First-principles data

compound & symmetry & system & theory & remark & result & measured \\
\hline
orthorhombic ordered Mg0.5Cd0.5Se0.25Te0.75 & Amm2, #38 & - & LDA & - & energy of formation -0.62 eV/atom & - \\
rhombohedral Ba1 Bi2 S4 & R-3m, #166 & - & rVV10 & - & bulk modulus 40 GPa & - \\
trigonal Ca1 S5 Se3 Zn7 & P3m1, #156 & - & r2SCAN & - & theoretical band gap 1.86 eV & - \\
orthorhombic Ni5 Zr1 & Cmmm, #65 & - & HSE06 & - & density of states within about 0.2 eV of the Fermi level 0.372 states/eV per atom & - \\
tetragonal ordered Zr4Zn0.5Cd0.5Ga & P422, #89 & - & PET-OMAD-S (machine-learned potential) & - & bulk modulus 97 GPa & - \\
WCl6 & R-3 & at 8 GPa & PET-OMAD-S+D3(BJ) (machine-learned potential) & without LO-TO splitting & top optical phonon 445 cm-1 & WCl6 (R-3) at ambient pressure: highest zone-centre phonon = 409 cm⁻¹ (powder, 295 K, FT-Raman) \\
tetragonal In3 Sb1 Te2 & I4/mmm, #139 & - & HSE06 & - & volume 29.1 Å³/atom & - \\
monoclinic Be1 Mg2 S3 & Cc, #9 & - & PET-OMat-S (machine-learned potential) & - & volume 19.8 Å³/atom & - \\
In6N3S2O & C2/m & - & vdW-DF3-opt2 & - & density of states within about 0.4 eV of the Fermi level 0.252 states/eV per atom & - \\
orthorhombic Si3 Ti2 V1 & Amm2, #38 & +1.6% biaxial strain in the (100) plane, other dimensions held & PBEsol & - & lowest optical phonon at the zone centre (negative if imaginary) 143.0 cm⁻¹ & - \\
BaMgAg & P-6m2 & - & r2SCAN & - & resistivity times mean free path, ρλ (in the basal plane) 16.93 10⁻¹⁶ Ω m²; resistivity times mean free path, ρλ (along c) 25.12 10⁻¹⁶ Ω m² & - \\
Mg3ZnO4 & R-3m & -0.5% uniaxial strain along [0001] & r2SCAN & - & mean transverse strain 0.097 % & - \\